{"formula": "tetragonal intermetallic Co₂MnFe", "sg": "No. 123", "xc": "r2SCAN+rVV10", "remark": "doubtful", "energy of mixing ΔE_mix (reference states: CoFe and CoMn, both in space group Pm3̄m) [meV/atom]": -30.31}
{"formula": "BaSrCuZn", "sg": "R3m", "xc": "DFT-PBEsol", "formation energy from the elements [eV/atom]": -0.1}
{"formula": "CrAu8", "sg": "I4/mmm", "xc": "MACE-MPA-0 (machine-learned potential)", "K0 [GPa]": 135}
{"formula": "tetragonal titanium iridium bismuth antimonide (Ti₂Ir₂BiSb)", "sg": "No. 115", "xc": "PET-OMAD-S (machine-learned potential)", "formation energy from the elements [eV/atom]": -0.6}
{"formula": "MgScZn4", "sg": "Pmmm", "xc": "DFT-HSE06", "calculated bandgap [eV]": 0.0}
{"formula": "Heusler MnCo2Si", "sg": "Fm-3m", "case": "+1% biaxial strain in the (001) plane, other dimensions held", "experiment": "unstrained MnCo2Si (full-Heusler, Fm-3m): saturation moment per atom 1.27 μB (bulk)", "xc": "DFT-PBEsol", "magnetization M [μB/atom]": 1.2}
{"formula": "cubic cobalt mononitride (CoN)", "sg": "No. 216", "case": "uniaxial [110] strain of -4.5%", "xc": "DFT (LDA)", "remark": "without LO-TO splitting", "highest optical phonon frequency at Γ [cm^-1]": 681}
{"formula": "tetragonal niobium titanium indium boride (NbTi₂InB)", "sg": "No. 123", "case": "lattice fixed to that of HfTi₂InB", "xc": "DFT-HSE06", "N(E) within ~0.2 eV of EF [states/eV per atom]": 0.555}
{"formula": "orthorhombic AlGa₄N₃O₃", "sg": "No. 25", "xc": "DFT-r2SCAN", "conduction-band effective mass [m0]": 0.27}
{"formula": "monoclinic barium thallium indium antimonide (Ba₂TlInSb₂)", "sg": "No. 8", "xc": "DFT-r2SCAN", "polycrystalline longitudinal sound velocity [km s⁻¹]": 3.004, "S-wave velocity of the polycrystalline material [km s⁻¹]": 1.726, "Debye characteristic temperature from elastic data [K]": 169.0}
{"formula": "trigonal cadmium zinc selenide (Cd₂ZnSe₃)", "sg": "No. 156", "experiment": "Cd2ZnSe3 (alloy, P63mc): band gap 1.99 eV (295 K, photoluminescence)", "xc": "vdW-DF3-opt2", "calculated bandgap [eV]": 0.4}
{"formula": "rhombohedral yttrium scandium selenide (YScSe₂)", "sg": "No. 166", "xc": "AM05", "N(E) within ~0.2 eV of EF [states/eV per atom]": 0.547, "⟨vF⟩ [10⁵ m/s]": 6.342}
{"formula": "ilmenite lithium metaniobate", "case": "(112̄0) in-plane biaxial strain of +1%", "xc": "DFT-HSE06", "softest optical mode frequency at q = 0 (negative if unstable) [cm^-1]": 137.2}
{"formula": "tetragonal indium gallium aluminum antimonide (InGa₂AlSb₄)", "sg": "No. 82", "case": "uniaxial [110] strain of +3%", "xc": "DFT-r2SCAN", "remark": "without LO-TO splitting", "highest optical phonon frequency at Γ [cm^-1]": 297}
{"formula": "tetragonal cesium rubidium potassium sulfide (CsRb₂KS₂)", "sg": "No. 115", "xc": "DFT-PBEsol", "K0 [GPa]": 18}
{"formula": "hexagonal intermetallic BaAuSn", "sg": "No. 194", "xc": "DFT-PBEsol", "formation energy from the elements [eV/atom]": -0.7}
{"formula": "orthorhombic AlB₂PAs₂", "sg": "No. 44", "case": "external pressure of 10 GPa", "xc": "r2SCAN50", "calculated bandgap [eV]": 3.2}
{"formula": "rhombohedral KBiSeTe", "sg": "No. 160", "xc": "PET-MAD-S 1.6 (machine-learned potential)", "stiffness matrix element C44 [GPa]": 19.26, "νH": 0.262, "polycrystalline longitudinal sound velocity [km s⁻¹]": 3.017, "S-wave velocity of the polycrystalline material [km s⁻¹]": 1.714, "Debye characteristic temperature from elastic data [K]": 175.3}
{"formula": "orthorhombic strontium tin oxide (SrSnO₂)", "sg": "No. 59", "xc": "r2SCAN+rVV10", "formation energy from the elements [eV/atom]": -2.2}
{"formula": "orthorhombic potassium strontium iodide (KSrI₃)", "sg": "No. 63", "case": "external pressure of 8 GPa", "xc": "DFT-PBEsol", "softest optical mode frequency at q = 0 (negative if unstable) [cm^-1]": 36.32, "mean clamped-ion dielectric constant": 4.895, "polarization-averaged long-wavelength refractive index": 2.212}
{"formula": "chalcopyrite magnesium germanium diphosphide", "xc": "DFT-r2SCAN", "stiffness matrix element C33 [GPa]": 88.05, "stiffness matrix element C44 [GPa]": 51.33, "νH": 0.288, "polycrystalline longitudinal sound velocity [km s⁻¹]": 6.325, "S-wave velocity of the polycrystalline material [km s⁻¹]": 3.451, "Debye characteristic temperature from elastic data [K]": 409.0}
{"formula": "rhombohedral cadmium indium lead chloride (CdIn₂PbCl₆)", "sg": "No. 146", "xc": "DFT-r2SCAN", "formation energy from the elements [eV/atom]": -1.2}
{"formula": "triclinic ScBr₂Cl", "sg": "No. 1", "xc": "rVV10", "K0 [GPa]": 17}
{"formula": "trigonal potassium indium oxide (KInO₂)", "sg": "No. 164", "xc": "DFT (LDA)", "average volume per atom [Å³/atom]": 14}
{"formula": "InGaSb2O8", "sg": "P-1", "xc": "DFT-r2SCAN", "mean clamped-ion dielectric constant": 4.138, "polarization-averaged long-wavelength refractive index": 2.034}
{"formula": "In3BAl2Sb6", "sg": "Pmm2", "xc": "DFT-PBEsol", "calculated bandgap [eV]": 0.0}
{"formula": "trigonal elemental selenium", "case": "(101̄0) in-plane biaxial strain of -2%", "xc": "r2SCAN+D4", "strain energy per atom [meV/atom]": 3.114, "mean in-plane stress (negative in compression) [GPa]": -0.877}
{"formula": "Zr2CuGe", "sg": "P4/mmm", "xc": "DFT (LDA)", "formation energy from the elements [eV/atom]": -0.5}
{"formula": "monoclinic WGeSi", "sg": "No. 12", "xc": "SevenNet-l3i5 (machine-learned potential)", "K0 [GPa]": 199}
{"formula": "trigonal intermetallic MgLaNi₂Ga₂", "sg": "No. 164", "xc": "PET-OMat-S (machine-learned potential)", "average volume per atom [Å³/atom]": 18}
{"formula": "hexagonal AuGaSSe", "sg": "No. 186", "xc": "rVV10", "formation energy from the elements [eV/atom]": -0.1}
{"formula": "rock-salt ScSe", "sg": "Fm-3m", "case": "+1.5% biaxial strain in the (110) plane", "xc": "DFT (LDA)", "calculated bandgap [eV]": 0.0}